{"formula": "MgZnAl4S8", "sg": "F-43m", "xc": "HSE06", "computed bandgap [eV]": 3.46}
{"formula": "BiBrO4Sc2", "case": "slab cut parallel to the (101) plane, about 7 Å thick (on the ordered crystal's own axes), with Se for the outermost O", "xc": "HSEsol", "computed bandgap [eV]": 3.48}
{"formula": "BiInSe3", "sg": "R3m", "case": "two-dimensional (2D) nanosheet, 1 layer", "expt.": "BiInSe3 (alloy, R-3m): band gap = 0.85 eV (film, optical)", "xc": "RPBE+D3(BJ)", "computed bandgap [eV]": 1.22}
{"formula": "As2O6Pb", "sg": "P-31m", "case": "(11-20) surface plane, 7.5 Å film", "xc": "HSE06", "computed bandgap [eV]": 4.37}
{"formula": "lead(IV) fluoride", "sg": "I4/mmm", "case": "two-dimensional (2D) nanosheet, 2 layers", "xc": "PBE0@PBE", "remark": "doubtful: the k-points may have missed a band edge, or a crossing of bands", "computed bandgap [eV]": 5.28}
{"formula": "digold trioxide", "sg": "Fdd2", "xc": "HSE06@PBE", "computed bandgap [eV]": 2.42}
{"formula": "ordered Ga0.4Al0.6Sb", "sg": "Cm", "case": "(11-20) surface plane, 4.3 Å film", "xc": "r²SCAN", "computed bandgap [eV]": 1.56}
{"formula": "SSeTe4Zn6", "sg": "P-4m2", "xc": "PBE0@PBE", "computed bandgap [eV]": 2.71}
{"formula": "ordered Cs2Na0.5Li0.5GaCl6", "sg": "R3m", "xc": "PBE", "computed bandgap [eV]": 2.90}
{"formula": "FeB-type titanium monosilicide", "case": "(010) surface plane, 7.2 Å film", "expt.": "bulk TiSi (Pnma): band gap = 0 eV (metallic, no gap)", "xc": "PBEsol", "computed bandgap [eV]": 0.00}
{"formula": "Ni2BiAsP2", "sg": "P21", "xc": "PBEsol", "computed bandgap [eV]": 0.00}
{"formula": "AuPdSn2", "case": "slab cut parallel to the (11-20) plane, about 8 Å thick, with Ag for the outermost Sn", "xc": "PBE", "computed bandgap [eV]": 0.00}
{"formula": "ordered In0.5Ga0.5S", "sg": "R3m", "xc": "PBEsol+D3(BJ)", "computed bandgap [eV]": 0.71}
{"formula": "hexagonal-diamond germanium", "case": "(0001) surface plane, 13.2 Å film, hydrogen-capped", "xc": "rSCAN", "computed bandgap [eV]": 0.36}
{"formula": "AlPt", "case": "slab cut parallel to the (001) plane, about 7 Å thick", "xc": "r²SCAN", "computed bandgap [eV]": 0.00}
{"formula": "CdO6Y2Zr", "sg": "P21/c", "xc": "PBE", "computed bandgap [eV]": 2.03}